First-principles data

- AlB5N3P3 (space group Cm), -0.8% biaxial strain in the (001) plane: GFN1-xTB (tight binding) (remark: doubtful) directional harmonic mean hole mass ⟨1/mh*⟩⁻¹ 0.498 m_0
- NiFe (space group R-3m), +0.5% biaxial strain in the (0001) plane: SevenNet-0 (machine-learned potential) total energy per atom referenced to zero strain 0.604 meV atom⁻¹, half-trace of the in-plane stress tensor (compression negative) 1.680 GPa
- O3-KCrS2: PBEsol formation enthalpy -1.0 eV/atom
- cubic PbHfO3: r2SCAN average volume per atom 14 Å3/atom; vs observed: PbHfO3 (Pbam): volume = 14.10 Å³/atom (100 K, diffraction)
- CoTiF6 (space group Fm-3m), on the lattice of CoZrF6: PBEsol spin polarization near the Fermi level -100 %, maximum atom-resolved spin moment 2.624 μB
- LaAu (space group Cmcm), -1% biaxial strain in the (001) plane: PET-OMat-S (machine-learned potential) average volume per atom 28 Å3/atom
- A15 Nb3Au: vdW-DF-cx theoretical band-gap energy 0.0 eV; vs observed: band gap = 0 eV (A15, a metal, no gap)
- Eu4CoSn12 (space group Im-3m): PBE+U formation enthalpy -0.4 eV/atom
- LaLuIn2O6 (space group R32): MACE-MPA-0 (machine-learned potential) average volume per atom 14 Å3/atom
- Zr2Nb3C2N3 (space group I4mm): PBE average volume per atom 12 Å3/atom
- NbRuCo2 (space group Pmm2): PBEsol near-Fermi-level density of states (DOS, window half-width ≈ 0.4 eV) 1.071 states/eV per atom
- TiNbV2N4 (space group P3m1), -4.5% biaxial strain in the (0001) plane, other dimensions held: PBEsol average nearest-neighbour interatomic distance 1.913 Å, shortest V nearest-neighbour distance 1.912 Å, d_max from V to its first coordination shell 2.124 Å